Crystal	Space group	System	experimental value	Theory	Result
wurtzite cadmium telluride	No. 186	(11-20) in-plane biaxial strain of +2%	CdTe (P63mc): band gap 1.47 eV (film, UV-Vis absorption)	r²SCAN	calculated lowest direct bandgap 1.007 eV
tetragonal Na2CsNbO4	No. 121	using the Na2TlNbO4 cell parameters	-	DD-RSH-CAM	calculated energy band gap 7.7 eV
tetragonal Ca2AuSb	No. 123	-	-	HSE06	electronic density of states near the Fermi level (within about 0.2 eV) 0.245 states/eV per atom; ⟨v_F⟩ 7.681 10⁵ m/s
rhombohedral Ca3Al2Se6	No. 146	-	-	TASK	electron effective mass 0.50 m₀
tetragonal Ca4Zn	No. 139	using the Sr4Zn cell parameters	-	GGA-PBEsol	lowest optical phonon frequency at Γ (imaginary shown as negative) 48.21 1/cm
tetragonal K2NaNbO4	No. 82	-	-	WC	calculated lowest direct bandgap 3.984 eV
tetragonal CsBe4P2As	No. 123	-	-	r²SCAN	ΔH_f -0.4 eV atom⁻¹
rhombohedral Co3PdSi4	No. 146	-	-	LDA	ΔH_f -0.6 eV atom⁻¹